Calculated properties

In the lab, MgTe (phase not stated) shows a band gap of 3.5 eV (approximate value). According to PBE+D3(BJ), MgTe (Fm-3m) (started as P3121) has a calculated bandgap of 0.42 eV.
In experiments on unstrained GaN (P63mc), the band gap is 3.5 eV (bulk). At the PBE0@PBE level, wurtzite GaN (P63mc) (+1% biaxial strain in the (0001) plane) shows a calculated minimum direct band gap of 3.742 eV.
Experimentally, AgCrSe2 (R3m) has a highest zone-centre phonon of 263.7 cm⁻¹ (single crystal, in the basal plane, 14 K, infrared reflectivity). According to PBE, AgCrSe2 (R3m) (remark: without LO-TO splitting) has a highest Γ-point phonon frequency of 264 cm^-1.
According to PET-MAD-S 1.6 (machine-learned potential), Al4AsSb3 (Amm2) has an average volume per atom of 27.8 Å³ per atom.
At the MS2 level, a sheet of PbGeS2Se2 shows a vacuum work function of 5.99 eV.
At the PBE level, K2TaNbO6 (Pmm2) (+3.6% shear strain between [001] and [100]) (remark: doubtful: the cells may differ in a second way, such as a distortion that only some of them made, so their differences needn't come from the stated change) shows an average electron effective mass of 0.48 mₑ.
According to rigid-ion Morse (force field), Sc2ZnO4 (Fd-3m) has a bulk modulus K of 168 GPa.
At the PBE level, BiMnO3 (R3m) (-3% biaxial strain in the (11-20) plane) shows an average volume per atom of 12.5 Å³ per atom.
According to PBE, a freestanding sheet of W4S3O5 (remark: doubtful) has a CBM depth below vacuum of 3.77 eV.
At the rSCAN level, TaMoGe2Si2 (Cm) (remark: doubtful: it includes the strain energy of another functional's geometry) shows a formation energy from the elements of -0.24 eV per atom.
At the PET-OMat-S (machine-learned potential) level, ordered Zr0.5Hf0.5C (P4/mmm) shows a formation energy from the elements of -0.96 eV per atom.
At the PBE level, ordered In0.5Ga0.5Te (I222) (+0.75% uniaxial strain along [100]) shows a lattice parameter a of 7.038 Å, a cell parameter along the b axis of 8.354 Å, a c of 8.444 Å, a ρ_calc of 5.883 g/cm3, an average nearest-neighbor distance ⟨d_NN⟩ of 2.911 Å and a minimum distance from Ga to its nearest neighbors of 2.692 Å.